DFT results

Calculations on Sc₅Hf₃N₈ (space group R3̄m) with r2SCAN+rVV10 yield a shear modulus of 188 GPa and a Young's modulus of 447 GPa.
With PBEsol, we obtain for famatinite (Cu₃SbS₄) a density of 4.83 g/cm³, an energy above competing phases of 22 meV/atom and a states at Fermi level of 0.25 per eV per atom. Measurements on it find a density of 4.58 g/cm³ (famatinite).
With r2SCAN+rVV10, we obtain for MnRhBi₂Sb (space group Cmmm) a density of 9.58 g/cm³, a cohesive energy of 3.63 eV/atom and a states at Fermi level of 0.38 per eV per atom.
Calculations on the LiMgVO₄(011) surface (space group Cmcm) with r2SCAN yield a surface energy of 0.83 J/m².
Calculations on ordered Zr₀.₇₅Ti₀.₂₅N (space group Pm3̄m) with r2SCAN yield a largest atomic moment of 0.47 μB, a magnetisation of 0.00 T, a size of the spin polarisation at Fermi level of 0.00 % and a lead of parallel spins over the best other order of -23 meV per magnetic atom.
Calculations on BaSnGe₃O₉ (space group P6̄c2) with r2SCAN yield a density of 4.79 g/cm³, an energy above competing phases of 7 meV/atom and a cohesive energy of 5.13 eV/atom.
With HSE06, we obtain for Mn2O(BO3) (space group P21/c) a calculated least direct gap of 2.88 eV, a density of 4.26 g/cm³ and an energy above competing phases of 11 meV/atom.
Calculations on VCr₂C₂ (space group Cmcm) with r2SCAN yield a volume of 9.6 Å³ per atom. Measurements on VCr2C2 (Cmcm) find a volume of 9.27 Å³/atom (diffraction).
Calculations on the Ta₃MnFe₈(101̄1) surface (space group R3m) with r2SCAN yield a surface energy of 2.73 J/m².
With r2SCAN, we obtain for MnCuZn₆ (space group P4/mmm) a volume of 13.5 Å³ per atom.
Calculations on the (10-1) surface of W4B3 (space group Pc) with r2SCAN yield a surface energy of 3.28 J/m².
With r2SCAN, we obtain for rutile GeO2 (space group P42/mnm) a calculated least direct gap of 2.51 eV. As measured, GeO2 (P42/mnm) has an optical gap of 5.35 eV (rutile, direct-allowed transition).
With r2SCAN, we obtain for FePd₅ (space group Cmmm) a net moment of 0.88 μB per atom.
Calculations on the LaNi₂SbAs(112) surface (space group P4/nmm) (slab: large) with RPBE yield an adsorption energy of H by RPBE of -0.377 eV.
Calculations on the (021) surface of TiV2C (space group Cmcm) with r2SCAN yield a work function of 4.17 eV.
Calculations on copper-site nickel in bismuth copper oxyselenide (space group P4/nmm) with r2SCAN, against HSE06's band edges yield a defect's donor level, below the conduction-band bottom of 0.25 eV, a defect's deepest level, from the nearer band edge of 0.25 eV and a dopant acceptor level above the valence-band top of 0.88 eV.
Calculations on elpasolite-type (NH₄)₂NaInF₆ with r2SCAN+rVV10 yield a volume of 8.6 Å³ per atom.
Calculations on Fe4Co3Si3 (space group R3m) with r2SCAN yield a density of 7.52 g/cm³, an energy above competing phases of 25 meV/atom, a cohesive energy of 5.02 eV/atom and a states at Fermi level of 0.24 per eV per atom.
With r2SCAN, we obtain for NbNiGe (space group Pnma) a shear modulus of 79 GPa and a Young's modulus of 210 GPa.
Calculations on BiBr₂F (space group Immm) (scheme: MBD-FI, parts: layers) with HSE06+TS (on r2SCAN+rVV10's structures) yield an exfoliation energy in HSE06+TS of 7.7 meV/Å².
With r2SCAN, against HSE06's band edges, we obtain for Li on Hg's site in AgHg2BS4 (space group Pmn21) a defect's donor level, below the conduction-band bottom of 1.34 eV, a defect's acceptor level, above the valence-band top of 0.30 eV and a defect's deepest level, from the nearer band edge of 0.30 eV.
Calculations on ThFeCo₄Si₃ (space group P6₃/m) with r2SCAN yield a shear modulus of 85 GPa and a Young's modulus of 218 GPa.
With r2SCAN, we obtain for Cu₂HgSnTe₃S (space group Cm) a volume of 27.8 Å³ per atom.
Calculations on LuMgCrS4 (space group Imma) with HSE06 yield a calculated least direct gap of 2.60 eV.